Within r2SCAN+D3(BJ), a sheet of MnTa2S6 (C2/m) (2 layers) is found to have a calculated energy gap of 0.00 eV.
A (100) slab of ZrMnPt2 (I4/mmm) (8.0 Å thick layer) was studied in DFT-PBEsol, where its calculated energy gap equals 0.00 eV.
Within DFT-HSE06, the (001) surface of KLiCu2Cl4 (I222) (16.0 Å film) is found to have a calculated energy gap of 3.83 eV.
As measured, bulk BaMgBiF (LaOAgS-type (1111) tetragonal, P4/nmm) has a band gap of 0.9 eV (powder, diffuse reflectance). A (100) slab of BaMgBiF (P4/nmm) (9.3 Å thick layer) was studied in HISS+SOC, where its calculated energy gap equals 1.12 eV.
Nb5Sn (Cmmm) was studied in DFT-HSE06, where its calculated energy gap equals 0.00 eV.
A (10-10) slab of Nb6C5N (P-31m) (13.8 Å thick layer) was studied in DFT-r2SCAN, where its calculated energy gap equals 0.00 eV.
A (11-20) slab of SrAu6Ge (R-3m) (17.1 Å thick layer) was studied in DFT-r2SCAN, where its calculated energy gap equals 0.00 eV.
Within BEEF-vdW, a (11-20) slab of BaIrNiZn (R3m) (4.3 Å thick layer) is found to have a calculated energy gap of 0.00 eV.
The (110) surface of Ti2Ru3Ni2Al3 (P4mm) (8.5 Å film) was studied in HISS, where its calculated energy gap equals 0.00 eV.
The (010) surface of ScBi3O6 (P21/c) (12.3 Å film) was studied in DFT-HSE06 (remark: doubtful: the cell may not be fully relaxed), where its calculated energy gap equals 3.39 eV.
A (110) slab of Sc3BC3 (P4/mmm) (4.7 Å thick layer) was studied in DFT-HSE06, where its calculated energy gap equals 0.52 eV.
A sheet of ThSe2Cl2 (C2/m) (3 layers) was studied in vdW-DF-cx, where its calculated energy gap equals 1.25 eV.
Within DFT-r2SCAN, a (10-10) slab of MgCd2Se3 (P-3m1) (6.8 Å thick layer) is found to have a calculated energy gap of 1.16 eV.
The (100) surface of LaRhSn2 (Cmcm) (6.8 Å film) was studied in DFT-PBEsol, where its calculated energy gap equals 0.00 eV.
Zr2TaSe6 (R-3) was studied in HISS+SOC, where its calculated energy gap equals 0.00 eV.
The (10-10) surface of Ca2Au6Sb (P-3m1) (5.5 Å film) was studied in DFT-r2SCAN, where its calculated energy gap equals 0.00 eV.
When bulk CrSi (P213) is measured, the band gap is 0 eV (metallic, no gap). A (110) slab of chromium monosilicide (P4/nmm) (10.6 Å thick layer) was studied in DFT-r2SCAN, where its calculated energy gap equals 0.00 eV.
A (100) slab of LaIrAl3 (I4mm) (6.4 Å thick layer) was studied in DFT-HSE06, where its calculated energy gap equals 0.00 eV.
The (110) surface of TaRu5Si4 (P4/mmm) (6.2 Å film) was studied in HISS, where its calculated energy gap equals 0.00 eV.
A (001) slab of Ta2RuPt (C2/m) (9.7 Å thick layer) was studied in HISS+SOC, where its calculated energy gap equals 0.00 eV.
Within DFT-HSE06, a (100) slab of Sc2Se2Te (Immm) (3.9 Å thick layer) is found to have a calculated energy gap of 2.02 eV.
Within HISS, Au7Zn2Ga2 (Imm2) is found to have a calculated energy gap of 0.00 eV.
Within HSEsol, the (11-20) surface of MgAs2O6 (P-31m) (4.8 Å film) is found to have a calculated energy gap of 3.92 eV.
Measurements on bulk VRu (CsCl type, Pm-3m) find a band gap of 0 eV (a metal, no gap). A (110) slab of B2 VRu (Pm-3m) (8.4 Å thick layer) was studied in DFT-HSE06, where its calculated energy gap equals 0.00 eV.